{"formula": "cubic ZrFeRhGa", "sg": "F-43m, No. 216", "case": "(001) in-plane biaxial strain of +1.5%", "xc": "hybrid DFT (HSE06)", "volume per atom [Å3/atom]": 14.8}
{"formula": "orthorhombic LaCu4Ga", "sg": "Cmmm, No. 65", "xc": "PET-OMAD-S (machine-learned potential)", "volume per atom [Å3/atom]": 15.8}
{"formula": "cubic CaTe", "sg": "F-43m, No. 216", "case": "at 1.5 GPa", "xc": "DFT (r2SCAN)", "volume per atom [Å3/atom]": 42.2, "experimental value": "CaTe (Fm-3m) at ambient pressure: volume 31.93 Å³/atom (diffraction)"}
{"formula": "monoclinic SnSiGe4N8", "sg": "Pm, No. 6", "xc": "DFT (LDA)", "volume per atom [Å3/atom]": 12.2}
{"formula": "tetragonal Mg2PtZn", "sg": "P4/mmm, No. 123", "xc": "r2SCAN+SOC", "volume per atom [Å3/atom]": 16.1}
{"formula": "rhombohedral Ag2InSnSb2", "sg": "R3m, No. 160", "case": "uniaxially strained by -0.75% along [0001]", "xc": "BEEF-vdW", "volume per atom [Å3/atom]": 27.3}
{"formula": "Ta3AlC2 MAX phase", "xc": "r2SCAN+SOC", "volume per atom [Å3/atom]": 13.2, "experimental value": "volume 13.32 Å³/atom (293 K, diffraction)"}
{"formula": "hexagonal MgSn2", "sg": "P-62m, No. 189", "xc": "DFT (r2SCAN)", "volume per atom [Å3/atom]": 25.0}
{"formula": "tetragonal ordered In0.5Al0.5Sb", "sg": "P-4m2, No. 115", "case": "at 3 GPa", "xc": "LAK", "volume per atom [Å3/atom]": 32.0}
{"formula": "monoclinic Ba2BiSbO6", "sg": "C2/m, No. 12", "case": "uniaxially strained by +1% along [100]", "xc": "DFT (PBEsol)", "volume per atom [Å3/atom]": 15.6, "experimental value": "unstrained Ba2BiSbO6 (C2/m): volume 15.54 Å³/atom (diffraction)"}
{"formula": "rhombohedral Sc2In2S", "sg": "R-3m, No. 166", "xc": "DFT (r2SCAN)", "volume per atom [Å3/atom]": 22.6}
{"formula": "tetragonal CaMgIn", "sg": "P4/nmm, No. 129", "xc": "r2SCAN+SOC", "volume per atom [Å3/atom]": 27.8}